tetragonal AgIn (space group #123), -0.5% equibiaxial strain in (100) by PET-OMat-S (machine-learned potential) -> lowest zone-center optical phonon frequency (negative if imaginary) 74.27 cm^-1
monoclinic Pb2ZrSnO6 (space group #8) by mBJ -> average electron effective mass 0.39 m_0
Cd2SSe (space group Pm), -1.5% uniaxial strain along [100], other dimensions held by DFT-PBEsol -> mean nearest-neighbor separation 2.541 Å, minimum first-shell distance around Cd 2.509 Å, maximum first-shell Cd–neighbour separation r_max 2.628 Å
hexagonal BN (space group #194), +0.5% equibiaxial strain in (0001) by GLLB-SC -> calculated smallest direct gap 6.464 eV [experimental value: BN (hexagonal (layered), P63/mmc): smallest direct gap 6.42 eV (film, 300 K, photocurrent excitation spectroscopy)]